DFT results

cubic CsPbBr3 (space group Pm-3m), -2.4% uniaxial strain along [110] by DFT (PBEsol) -> direction-averaged hole mass m_h (harmonic mean) 0.132 mₑ, energy difference ΔE with respect to the unstrained lattice 1.085 meV per atom, uniaxial normal stress (compression negative) -0.344 GPa; vs experimental value: unstrained CsPbBr3 (Pnma): hole mass 0.24 m_e (single crystal, angle-resolved photoelectron spectroscopy)